First-principles data

We ran mBEEF on tetragonal Hf3SnO8 in I-42m (ε_biax = +2.4% in the (001) plane) and found that its calculated E_g (direct) is 3.833 eV.
We ran HSE06 on epsilon-FeSi in P213 (+3% biaxial strain in the (001) plane) and found that its calculated E_g (direct) is 1.476 eV, its E_strained − E_unstrained is 28.73 meV per atom and its mean in-plane stress σ_∥ (positive = tensile) is 13.96 GPa. When unstrained FeSi (cubic FeSi (B20), P213) is measured, the smallest direct gap is 0.07 eV (single crystal, 7 K, spectroscopic ellipsometry).
When orthorhombic ordered Cs0.25K0.75Cl in Cmmm (+4.5% biaxial strain in (010), no Poisson relaxation) is calculated with M11, the calculated E_g (direct) is 10.27 eV.
We ran HSE06 on SnZn4Se5 in Imm2 and found that its calculated E_g (direct) is 1.723 eV.
When tetragonal In2Ga2BAs5 in I-4m2 (ε_[110] = +3%, uniaxial) is calculated with HSE06, the calculated E_g (direct) is 0.444 eV.
When monoclinic CsSnF2Br in Cm (ε_[010] = -1.5%, uniaxial) is calculated with HSE06, the calculated E_g (direct) is 3.793 eV.
We ran HSE06 on tetragonal LiAgGa2Te4 in I-4 (ε_[110] = +1.2%, uniaxial) and found that its calculated E_g (direct) is 1.892 eV, its E_strained − E_unstrained is 0.557 meV per atom and its uniaxial stress (+ tensile, − compressive) is 0.487 GPa.
When rhombohedral LiNbO2 in R3m is calculated with M06-SX, the calculated E_g (direct) is 2.756 eV.
We ran LDA on rhombohedral PbB2GeO6 in R-3 and found that its calculated E_g (direct) is 4.338 eV.
We ran HSE06 on InGaN2 in R3m (-1% biaxial strain in the (0001) plane) and found that its calculated E_g (direct) is 1.272 eV. Measurements on In0.5Ga0.5N (alloy, wurtzite, P63mc) find a band gap of 1.75 eV (film, 295 K, optical absorption).
When tetragonal ordered Ga0.5Al0.5N in P4/nmm (external pressure of 2 GPa) is calculated with HSE06, the calculated E_g (direct) is 3.741 eV.
When hexagonal Fr6Se2IBr in P-6m2 (ε_biax = -2% in the (0001) plane) is calculated with HSE06, the calculated E_g (direct) is 2.318 eV.